HSE06 gives the (010) surface of silver cobalt fluoride AgCoF$_{4}$ (No. 65) (10.9 Å thick film) (remark: not the ground state) a mean distance to the closest neighbouring atom of 1.986 Å, a film thickness measured between the outermost atomic centers of 10.03 Å and a shortest interatomic distance of 1.812 Å.
PBEsol predicts that the zirconium cobalt silicide ZrCoSi (No. 62) has a formation energy per atom of -0.94 eV atom⁻¹.
BLYP predicts that WV2O5N (Cm) (middle pair) (remark: doubtful: it includes the strain energy of another functional's geometry) has a pair binding energy (negative = bound) of 0.135 eV.
PBEsol gives the Rh-Al compound Rh$_{8}$Al (No. 139) a calculated electronic band gap of 0.00 eV.
HSE06 gives Bi on the Se site (site 1 of 4) in a sheet of HfZrS$_{2}$Se$_{2}$ (1/12 substitution) a calculated max. energy gap near E$_{F}$ of 0.595 eV and a calculated E$_{gap}$ (HOMO-LUMO) of 0.000 eV.
MS-PBEl gives the cesium magnesium chloride Cs$_{2}$MgCl$_{4}$ (No. 139) a V/N of 33.8 Å³/atom. Experiment gives Cs2MgCl4 (Pnma) a volume of 34.72 Å³/atom (diffraction).
HISS+SOC gives the Ca-Y-Pt compound CaYPt$_{2}$ (No. 123) a mean density of states in a window of roughly ±0.2 eV centred on E$_{F}$ of 0.357 states/eV per atom and a mean carrier speed at the Fermi energy of 8.796 10⁵ m/s.
SG4 predicts that Sn3PtTe8 (P-3m1) has a mean density of states in a window of roughly ±0.4 eV centred on E$_{F}$ of 0.485 states/eV per atom and a mixing enthalpy with respect to P$\bar{3}$m1 PtTe$_{2}$ and P$\bar{3}$m1 SnTe$_{2}$ of -1.288 meV atom⁻¹.
r2SCAN predicts that the (100) surface of Ca-Ga-Al compound CaGa$_{3}$Al (No. 107) (13.0 Å thick film) has a mean density of states in a window of roughly ±0.2 eV centred on E$_{F}$ of 0.282 states/eV per atom.
HSE12 gives AlGaSrSe4(101) (No. 125) (t_film = 9.6 Å) (remark: doubtful: it includes the strain energy of another functional's geometry) an E$_{surf}$ of 0.57 J/m².
WC predicts that As on the S site (next to 2 Cu and 2 Fe) in copper iron sulfide CuFe$_{2}$S$_{3}$ (No. 62) (1/12 substitution) (remark: doubtful: the run may have ended in a false, metastable or unconverged electronic or spin state) has a mean density of states in a window of roughly ±0.4 eV centred on E$_{F}$ of 0.699 states/eV per atom.
PBEsol gives the (001) surface of titanium germanide TiGe (No. 63) (16.5 Å thick film) an E$_{surf}$ of 1.68 J/m².
HSEsol predicts that Ta on the Zr site in Hf-Zr-Mn compound Hf$_{6}$Zr$_{2}$Mn (No. 189) (1/6 substitution) has a mean density of states in a window of roughly ±0.4 eV centred on E$_{F}$ of 0.879 states/eV per atom.
PBEsol predicts that a thin film exposing the (100) face of Ba-Ag compound Ba$_{2}$Ag (roughly 12 Å in thickness, outermost Ag sites occupied by Cd) has a mean density of states in a window of roughly ±0.2 eV centred on E$_{F}$ of 1.135 states/eV per atom.
r2SCAN+D3(BJ) predicts that Ir on the Zn site (site 4 of 4) in 8H-ZnS (No. 186) (1/24 substitution) has a total magnetization of the cell of 3 μ_B and a largest local magnetic moment (spin contribution) of 1.523 μ_B.
r2SCAN predicts that the hafnium zirconium titanium nitride Hf$_{2}$ZrTiN$_{4}$ (No. 123) has an a of 4.485 Å and a unit-cell parameter c of 4.485 Å.